First-principles data

WHfTi2O8 (P2) was studied in MACE-MPA-0 (machine-learned potential), where its V/N equals 12.9 Å³/atom.
A neutral O interstitial defect (O_i) in Ta4C3 (R3m, rhombohedral) (28-site supercell) was studied in DFT-PBE, where its D(E) averaged from about 0.4 eV below to about 0.4 eV above E_F equals 0.355 states/eV per atom.
AlInPSb (Pmm2) was studied in DFT-PBEsol, where its V/N equals 27.0 Å³/atom.
Within DFT-PBEsol, InGaO3 (R32, rhombohedral) is found to have a V/N of 11.1 Å³/atom. As measured, InGaO3 (P63/mmc) has a volume of 11.42 Å³/atom (diffraction).
An atomically thin sheet of molybdenum sulfide selenide (P-3m1, trigonal) (2-layer stack) was studied in DFT-PBE, where its EA equals 4.59 eV.
Within DFT-PBE, CoCu (C2/m, monoclinic) is found to have a smallest interatomic separation of 2.435 angstrom.
Within DFT-PBEsol, a (100) surface slab of Mg3Zn2O5 (thickness ≈ 13 Å, indexed as {211} in the underlying cubic cell, Sn substituted for the outermost Zn) is found to have a nearest-neighbor distance averaged over all atoms of 2.043 angstrom, a vertical height h between the lowest and highest atoms of 12.57 angstrom and a shortest interatomic distance between a substituted site and the remainder of the film of 2.126 angstrom.
The (110) surface of L21 MnCo2Ge (4.0 Å thick film) was studied in DFT-PBEsol, where its work function φ equals 4.63 eV.